Calculated properties

[r²SCAN] Ti6O [P-31m], +1% uniaxial strain along [11-20]: mean atomic volume = 15.3 Å³/atom [experiment: unstrained Ti6O (P-31m): volume = 15.43 Å³/atom (diffraction)]
[r²SCAN] C2 Ga1 Ta4 Zn1 [No. 187]: mean atomic volume = 14.2 Å³/atom
[HSE] Cu2 S1 Te1 [No. 160] (remark: doubtful: it relaxed to a cell whose proportions differ from the given one's by over 8%): mean atomic volume = 20.7 Å³/atom
[r²SCAN+SOC] CsRb3Pt2H4 [Amm2]: mean atomic volume = 24.1 Å³/atom
[GFN1-xTB (tight binding)] SbAl3As4 [P3m1]: mean atomic volume = 23.2 Å³/atom
[LAK] SrBe2N2 [I4/mcm]: mean atomic volume = 12.1 Å³/atom [experiment: volume = 11.93 Å³/atom (diffraction)]
[GGA-PBEsol] Al1 Br1 H1 [No. 71]: mean atomic volume = 21.4 Å³/atom
[GGA-PBEsol] Co1 Cu1 Ni1 Sn2 [No. 156]: mean atomic volume = 15.4 Å³/atom